- scandium indium telluride ScInTe3 (space group R3c), (11-23) surface plane: r²SCAN+rVV10 surface energy 0.45 J/m2
- Pt2Sn3 (space group P63/mmc): r2SCAN bulk modulus 119 GPa
- Ta3O7F (space group Cmm2): r²SCANh energy of formation -3.18 eV/atom
- manganese indium aluminum sulfide MnInAlS4 (space group Pnma): r2SCAN volume 21.0 Å³/atom
- RbGe3As3 (space group Pnma): r2SCAN volume 27.7 Å³/atom
- palladium chromium oxide PdCr2O6 (space group P42/mnm): r²SCAN+U, with independent particles film's extinction coefficient k at 248 nm 1.88, film's refractive index n at 248 nm 2.55
- Ba6Ga2O8(O2) (space group I4/m), temperature: 300: Boltzmann equation in r²SCAN mean lattice thermal conductivity at 300 K by the Boltzmann equation in r2SCAN 1.62 W/(m K), lattice thermal conductivity in its worst direction at 300 K by the Boltzmann equation in r2SCAN 1.56 W/(m K), ratio of the best direction's lattice thermal conductivity to the worst's at 300 K by the Boltzmann equation in r2SCAN 1.11, mean width of the phonons, as a share of their frequency, in r2SCAN at 300 K 4.0 %, share of the lattice thermal conductivity that is tunnelling between modes in r2SCAN at 300 K 19.24 %
- C40 CrSi2 (space group P6222), (0001) surface, no spin: PBEsol surface energy 2.16 J/m2
- LaCN2Br (space group P21/m): r2SCAN lattice thermal conductivity along a at 300 K by the Boltzmann equation in r2SCAN 4.32 W/(m K), lattice thermal conductivity along b at 300 K by the Boltzmann equation in r2SCAN 3.99 W/(m K), lattice thermal conductivity along c at 300 K by the Boltzmann equation in r2SCAN 3.08 W/(m K), free path beyond which half of the heat is carried at 300 K by the Boltzmann equation in r2SCAN 18.9 nm, mean lattice thermal conductivity with one isotope of each element at 300 K by the Boltzmann equation in r2SCAN 3.79 W/(m K), share of the heat-carrying phonons' scattering that is by four-phonon collisions at 300 K by the Boltzmann equation in r2SCAN 8.7 %
- AlMgBO4 (space group Pnma): HSE06 theoretical least direct gap 8.38 eV
- Ag2BeSnS4 (space group I-4), temperature: 300, grain: 20: Boltzmann equation in r²SCAN mean lattice thermal conductivity at 300 K by the Boltzmann equation in r2SCAN 0.96 W/(m K), lattice thermal conductivity in its worst direction at 300 K by the Boltzmann equation in r2SCAN 0.77 W/(m K), ratio of the best direction's lattice thermal conductivity to the worst's at 300 K by the Boltzmann equation in r2SCAN 1.38, mean width of the phonons, as a share of their frequency, at 300 K by the Boltzmann equation in r2SCAN 3.27 %, share of the lattice thermal conductivity that is tunnelling between modes at 300 K by the Boltzmann equation in r2SCAN 11.35 %, mean lattice thermal conductivity in r2SCAN at 300 K in grains of 20 nm 0.555 W/(m K)
- magnesium zinc oxide MgZn3O4 (space group Pmn21), carriers: both: HSE06 with spin-orbit coupling where it matters, at 300 K density-of-states mass of the electrons in HSE06 0.29 mₑ, density-of-states mass of the holes in HSE06 3.45 mₑ
- copper iron vanadium oxide CuFe2V3O12 (space group P-1): r²SCAN+U with the gap of HSE06, with independent particles film's extinction coefficient k at 193 nm 1.19, film's refractive index n at 193 nm 2.06
- magnesium iron chromium oxide MgFeCrO4 (space group Imma), temperature: 300, mass of: Mg, mass: 137.3: Boltzmann equation in r²SCAN+U, with Mg's mass set to 137.3 (remark: without scattering by spins) mean lattice thermal conductivity at 300 K by the Boltzmann equation in r2SCAN+U, with one element's mass changed 23.94 W/(m K), lattice thermal conductivity in its best direction at 300 K by the Boltzmann equation in r2SCAN+U, with one element's mass changed 25.74 W/(m K), lattice thermal conductivity in its worst direction at 300 K by the Boltzmann equation in r2SCAN+U, with one element's mass changed 22.98 W/(m K), ratio of the best direction's lattice thermal conductivity to the worst's at 300 K by the Boltzmann equation in r2SCAN+U, with one element's mass changed 1.12, mean lattice thermal conductivity with one isotope of each element at 300 K by the Boltzmann equation in r2SCAN+U, with one element's mass changed 25.39 W/(m K), lattice thermal conductivity along a at 300 K by the Boltzmann equation in r2SCAN+U, with one element's mass changed 23.10 W/(m K)
- Rh4Pd2In2C (space group P4/mmm): r2SCAN bulk modulus 194 GPa
- lithium tin selenide Li3Sn4Se8 (space group R-3m): r²SCAN+rVV10 bulk modulus 39 GPa
- Ba3Bi5 intermetallic (space group Fdd2): r²SCAN+rVV10, with independent particles film's extinction coefficient k at 193 nm 1.83, film's refractive index n at 193 nm 1.02, thickness for an optical density of 3 at 193 nm 62 nm
- L12 AuCu3: G0W0 from r²SCAN lifetime of electrons at 2 eV by G0W0 14.0 fs, inelastic mean free path of electrons at 2 eV by G0W0 19.8 nm, inelastic mean free path of electrons at 5 eV by G0W0 3.4 nm, lifetime of holes at 2 eV by G0W0 20.7 fs, inelastic mean free path of holes at 2 eV by G0W0 4.0 nm
- Zr2BSb (space group P63/mmc): r2SCAN net moment 0.00 μB/atom
- gallium aluminum nitride GaAl3N4 (space group Pm): DD-RSH-CAM with spin-orbit coupling theoretical band gap 5.71 eV; vs measured: Al0.75Ga0.25N (alloy, wurtzite, P63mc): band gap 5.25 eV (film, 300 K, deep-UV photoluminescence)
- tetradymite Bi2Te2S, temperature: 600, bands: hse06: Boltzmann transport at a constant relaxation time (r²SCAN's bands fitted to HSE06's, with spin-orbit coupling) Seebeck coefficient without doping at 600 K -90 μV/K
- hafnium zirconium nitride HfZr4N5 (space group I4/m), (310) surface plane: r2SCAN work function 2.15 eV
- NbAu3 (space group I4/mmm): r²SCAN+rVV10 net moment 0.00 μB/atom
- copper indium aluminum sulfide Cu2InAlS4 (space group I-4): a model fitted to full electron-phonon transport (PBEsol, on bands fitted to HSE06's, with spin-orbit coupling) best power factor with holes, as a mean over directions, by a model fitted to full matrix elements 21 μW/(cm K²)
- Hf2Pd2Au intermetallic (space group I4/mmm): Meep, on r²SCAN wire-grid extinction ratio at 365 nm 29.3 dB, wire-grid transmittance at 365 nm 65 %
- BaW2O12As2 (space group P21/c): r2SCAN energy of formation -2.08 eV/atom
- ε-iron monosilicide: PBEsol volume 10.7 Å³/atom
- Pt8Si2B(31-1) (space group C2/m): r2SCAN work function 5.22 eV
- magnesium cobalt tantalum oxide Mg2CoTa2O8 (space group C2/c): r²SCAN+U (remark: without scattering by spins) lattice thermal conductivity along a at 300 K by the Boltzmann equation in r2SCAN+U 4.47 W/(m K), lattice thermal conductivity along b at 300 K by the Boltzmann equation in r2SCAN+U 4.50 W/(m K), lattice thermal conductivity along c at 300 K by the Boltzmann equation in r2SCAN+U 5.96 W/(m K), lattice thermal conductivity in its best direction at 300 K by the Boltzmann equation in r2SCAN+U 6.05 W/(m K), mean lattice thermal conductivity with one isotope of each element at 300 K by the Boltzmann equation in r2SCAN+U 4.99 W/(m K)
- Ga4GeSb2Te (space group I-42m), temperature: 600, bands: hse06, carriers: electrons, doping: 19: strained cells' stresses (r²SCAN+rVV10) longitudinal modulus, as AMSET was given it 101 GPa
- In2MgGeN4(110) (space group I-42m): r2SCAN surface energy 1.71 J/m2
- plutonium monoantimonide (PuSb) (space group P4/mmm): r²SCAN, for the best-conducting or the mean polarisation (remark: above a zero of ε1 at 1.02 eV that is too damped to count) energy of the lowest plasmon for the best-conducting or the mean polarisation 14.41 eV